{"formula": "gamma-magnesium dihydride", "sg": "Pbcn", "xc": "WC", "calculated band gap [eV]": 3.43}
{"formula": "TlInS2", "sg": "R-3m", "expt.": "volume 23.39 Å³/atom (diffraction)", "xc": "MACE-MPA-0 (machine-learned potential)", "volume [Å³ per atom]": 24.8}
{"formula": "KLiAu2S2", "sg": "Amm2", "xc": "r2SCAN+D3(BJ)-ATM", "volume [Å³ per atom]": 24.0}
{"formula": "GaBSb2", "sg": "P3m1", "xc": "DFT (PBEsol)", "volume [Å³ per atom]": 22.7}
{"formula": "Pt6InP", "sg": "P4/mmm", "xc": "PET-MAD-S 1.6 (machine-learned potential)", "shear modulus (Hill average) [GPa]": 36.32, "Young's modulus (Hill average) [GPa]": 102.5, "elastic constant C11 [GPa]": 214.2, "elastic constant C12 [GPa]": 188.4, "elastic constant C13 [GPa]": 167.5, "elastic constant C33 [GPa]": 251.7}
{"formula": "CuPbH3", "sg": "Pm-3m", "xc": "DFT (PBEsol)", "formation energy [eV per atom]": 0.32}
{"formula": "FeMnCdPb", "sg": "P4mm", "case": "at 4.5 GPa", "xc": "DFT (PBEsol)", "change in volume [%]": -4.845}
{"formula": "iron palladium", "sg": "Pm-3m", "expt.": "FePd (CuAu type, P4/mmm): ordered moment 2.9 μB (for Fe, ordered state)", "xc": "DFT (PBE)", "remark": "not the ground state", "density of states within about 0.2 eV of the Fermi level [states/eV per atom]": 1.482, "mean Fermi velocity [10⁵ m/s]": 2.805, "spin polarisation near the Fermi level [%]": -81.81, "largest spin moment on one atom [μB]": 3.160, "energy relative to the P63/mmc structure [meV/atom]": 43.79}
{"formula": "Al2PAs", "sg": "R3m", "xc": "DFT (r2SCAN)", "calculated band gap [eV]": 1.72}
{"formula": "β-GaS", "sg": "P63/mmc", "case": "+1% biaxial strain in the (0001) plane", "expt.": "unstrained GaS (P63/mmc): smallest direct gap 2.83 eV (single crystal, 298 K, E0 reflection peak at zone centre, possibly excitonic, same for both polarizations)", "xc": "optB86b-vdW", "calculated smallest direct gap [eV]": 1.292}
{"formula": "AlCo", "sg": "C2/m", "xc": "PET-OMat-S (machine-learned potential)", "volume [Å³ per atom]": 12.8}
{"formula": "Ag2Sb8O21", "sg": "C2/m", "xc": "DFT (PBEsol)", "formation energy [eV per atom]": -1.18}
{"formula": "rock-salt AgBr", "sg": "Fm-3m", "case": "-0.5% biaxial strain in the (111) plane", "expt.": "unstrained AgBr (phase not stated): smallest direct gap 4.44 eV (4.2 K, exciton peak plus binding energy, optical absorption)", "xc": "DFT (PBEsol)", "calculated smallest direct gap [eV]": 2.556}
{"formula": "Ru5Mo3", "sg": "R32", "xc": "AM05", "volume [Å³ per atom]": 14.4}
{"formula": "barium hafnium sulfide", "sg": "P3m1", "xc": "DFT (PBEsol)", "remark": "without LO-TO splitting", "highest zone-center phonon [cm⁻¹]": 367}
{"formula": "BaGa2ZrO6", "sg": "P4/mmm", "xc": "DFT (PBEsol)", "calculated smallest direct gap [eV]": 2.232}
{"formula": "Hf2TaS2Se4", "case": "2D slab, in-plane εxx = εyy = +0.75%", "xc": "DFT (PBEsol)", "work function [eV]": 5.06}
{"formula": "α-LiBi", "case": "at 1 GPa", "xc": "CHGNet 0.3.0 (machine-learned potential)", "lowest optical phonon at the zone centre (negative if imaginary) [cm⁻¹]": 79.45}
{"formula": "Ba2ZrSnO6", "sg": "P4/mmm", "case": "-1.5% uniaxial strain along [001]", "xc": "PET-MAD-S 1.6 (machine-learned potential)", "energy relative to the unstrained cell [meV/atom]": 3.036, "uniaxial stress, positive in tension [GPa]": -4.510}
{"formula": "copper monoxide", "case": "2D slab", "xc": "HSEsol", "remark": "doubtful: this k-mesh is coarse for a metal", "work function [eV]": 4.92}
{"formula": "WSTe", "sg": "R3m", "case": "+0.75% shear, axes [0001] and [1-100]", "xc": "DFT (PBEsol)", "calculated band gap [eV]": 0.44}
{"formula": "NbTi3O8", "sg": "C2/m", "case": "-3% biaxial strain in the (001) plane", "xc": "DFT (PBEsol)", "calculated band gap [eV]": 0.00}
{"formula": "HfVSe2Te2", "case": "2D slab, uniaxial strain of +1% parallel to the shortest primitive vector", "xc": "DFT (PBEsol)", "remark": "doubtful", "work function [eV]": 5.22}
{"formula": "cubic Sc2O3", "sg": "Ia-3", "expt.": "optical gap 5.65 eV (polycrystal, Tauc analysis of the UV absorption edge)", "xc": "DFT (PBEsol)", "calculated smallest direct gap [eV]": 3.801}